{"compound": "CsRbCO3", "space_group": "C2/c", "method": "DFT-r2SCAN", "formation energy from the elements [eV per atom]": -1.89}
{"compound": "NaN3", "space_group": "R-3m", "method": "DFT-r2SCAN", "formation energy from the elements [eV per atom]": -0.13, "measured": "formation enthalpy 21.3 kJ/mol (at 298 K)"}